DFT results

P2O5 [C2/c, No. 15] | r2SCAN | volume 10.3 Å³ per atom; vs measured: P2O5 (Pnma): volume = 11.69 Å³/atom (diffraction)
ZnCd5Se3Te3 [Pm, No. 6] | SevenNet-0 (machine-learned potential) (remark: without LO-TO splitting) | highest zone-center phonon 170 cm⁻¹
Cs2ReF6 [P-3m1], +1.5% biaxial strain in the (0001) plane, other dimensions held | r2SCAN | calculated band gap 2.63 eV
perovskite SrSnO3 [Pnma, No. 62], +5.4% shear strain between [001] and [010] | AM05 | calculated band gap 2.01 eV; vs measured: unstrained SrSnO3 (Pnma): band gap = 3.93 eV
Zr4Fe7Ge6 [Im-3m] | r2SCAN | magnetic moment 0.76 μB per atom
Pt9AuSn2 [P4/mmm, No. 123], +1% biaxial strain in the (001) plane | PET-OMat-S (machine-learned potential) | volume 16.6 Å³ per atom
LuOH [R-3m, No. 166] | RS-DDH | calculated band gap 4.37 eV
Rb2Ge2Se5 [P2_1/c, No. 14] | MACE-MPA-0 (machine-learned potential) (remark: without LO-TO splitting) | highest zone-center phonon 299 cm⁻¹
Ni7AlGe2 [I4/mmm, No. 139], +1.5% biaxial strain in the (001) plane, other dimensions held | r2SCAN | density of states within about 0.2 eV of the Fermi level 0.433 states/eV per atom | energy relative to the unstrained cell 6.071 meV/atom | mean in-plane stress, positive in tension 5.210 GPa
KMgCuO2 [P2/c, No. 13] | PBEsol (remark: doubtful) | hole mass (harmonic mean over directions) 0.931 m_e
C2H4N2S2 [P2_1/c, No. 14] | HSE06+D3 (remark: doubtful) | hole mass (harmonic mean over directions) 1.740 m_e
InGa6N7 [R3m] | r2SCAN | hole mass (harmonic mean over directions) 0.584 m_e
K2TeCl4Br2 [I4/mmm, No. 139] | HSE06 | calculated band gap 2.91 eV
SrNiH6 [R-3m] | PBEsol | electron effective mass 0.39 electron masses
rhombohedral P, +1% uniaxial strain along [1-100], other dimensions held | r2SCAN+D3(BJ) | mean distance to the nearest neighbour 2.286 Å | shortest distance from P to its first shell of neighbours 2.286 Å | longest distance from P to its first shell of neighbours 2.307 Å
Pt2Ag3 [I4/mmm] | HSE06 | volume 16.4 Å³ per atom
Sc2Ru3Co [R-3m, No. 166], +2% uniaxial strain along [0001] | PET-OMat-S (machine-learned potential) | energy relative to the unstrained cell 4.181 meV/atom | uniaxial stress, positive in tension 4.231 GPa
LiICl2 [P6_3/mmc, No. 194], at 0.5 GPa | N12-SX | calculated band gap 2.06 eV
Ca2Ti2SnO8 [C2/m] | HSE06 | calculated smallest direct gap 4.891 eV | hole mass (harmonic mean over directions) 2.394 m_e
Hf2In2C [R-3m, No. 166], +3% biaxial strain in the (0001) plane | PET-OMat-S (machine-learned potential) | energy relative to the unstrained cell 23.90 meV/atom | mean in-plane stress, positive in tension 6.155 GPa
La4SnPbGe4 [P4/m, No. 83] | optPBE-vdW | volume 27.4 Å³ per atom
RaSr2PdO5 [Immm, No. 71] | r2SCAN | density of states within about 0.2 eV of the Fermi level 0.225 states/eV per atom
Mo3VS8 [P-6m2, No. 187], -1.5% biaxial strain in the (0001) plane | MS-B86bl | magnetic moment 0.08 μB per atom
TaIrNi2 [P4/mmm, No. 123] | SevenNet-l3i5 (machine-learned potential) | bulk modulus 255 GPa
Ag2ZnSiSSe3 [Cm, No. 8], -1.2% biaxial strain in the (001) plane | HSE06 | calculated band gap 2.01 eV
CoCuAuNi2 [P4mm, No. 99] | TM | magnetic moment 0.51 μB per atom
TiPdZn6 [C2/m, No. 12], on the lattice of TiPdAu6 | r2SCAN | density of states within about 0.2 eV of the Fermi level 0.639 states/eV per atom
Ta4Pt5Pd [P4/mmm], +1.5% uniaxial strain along [100] | HISS+SOC | calculated band gap 0.00 eV
GeSnS2Te2 [P-3m1, No. 164], on the lattice of HfSnS2Te2 | rev-vdW-DF2 | calculated band gap 0.00 eV
In2CrTeO8 [Cmmm, No. 65] | r2SCAN | formation energy -1.67 eV per atom
Pb5BeS3Se3 [P3m1, No. 156] | LDA (remark: doubtful: the result may owe much to the strain of another method's geometry) | calculated smallest direct gap 1.139 eV
PbMn2F6 [P-31m, No. 162], spins alternating (11-20) planes | LAK | largest spin moment on one atom 4.600 μB